First-principles data

[revTPSS] ZrWN2 (zirconium tungsten nitride) (space group P-3m1): theoretical energy band gap = 0.00 eV
[DFT (PBE)] Bi2ScAlO6 (bismuth scandium aluminum oxide) (space group P4/mmm): theoretical energy band gap = 0.81 eV
[DFT-LDA] Pb2CGe (space group Cm), ε_biax = -3% in the (100) plane: theoretical energy band gap = 0.00 eV
[HSE06@PBE] ZrCl4 (zirconium chloride) (space group P2/c): theoretical energy band gap = 5.17 eV
[MS2] Zn4SSeTe2 (space group P3m1): theoretical energy band gap = 0.60 eV
[DFT-LDA] In3GaSe4 (space group I-42m), on the lattice of In3GaTe4 (remark: doubtful: the gap is so narrow that the bands may be crossed or inverted): theoretical energy band gap = 0.08 eV
[DFT-LDA] In4As3N (space group P-43m), lattice fixed to that of In4P3N: theoretical energy band gap = 0.00 eV
[DFT (PBEsol)] MgHfSi2O7 (space group C2), ε_biax = -2.4% in the (010) plane: theoretical energy band gap = 4.55 eV
[DFT-LDA] intermetallic NbPt2Al3 (space group Pmc2_1): theoretical energy band gap = 0.00 eV
[DFT (PBEsol)] Sn2Bi2SeTe4 (space group Cm): theoretical energy band gap = 0.00 eV
[GW (G₀W₀@PBE)] ScGaAl2O6 (space group R3): theoretical energy band gap = 6.78 eV
[AM05] wurtzite InP, uniaxial strain ε = +1.6% along [1-100]: theoretical energy band gap = 0.64 eV; vs experimental value: InP (P63mc): band gap = 1.42 eV (nanostructure, 300 K, photoluminescence)
[mBJ] Cs2LiIrC6N6 (space group Fm-3m), +3.6% biaxial strain in (001), no Poisson relaxation: theoretical energy band gap = 6.19 eV
[r2SCAN+rVV10] ε-InSe: theoretical energy band gap = 0.70 eV; vs experimental value: band gap = 1.31 eV (4 K, near-band-edge photoluminescence peak)
[rev-vdW-DF2] NaGaTe2 (sodium gallium telluride) (space group R3m): theoretical energy band gap = 0.35 eV
[optB88-vdW] TaMoS3Se (space group P3m1), +1% biaxial strain in the (0001) plane, other dimensions held: theoretical energy band gap = 0.00 eV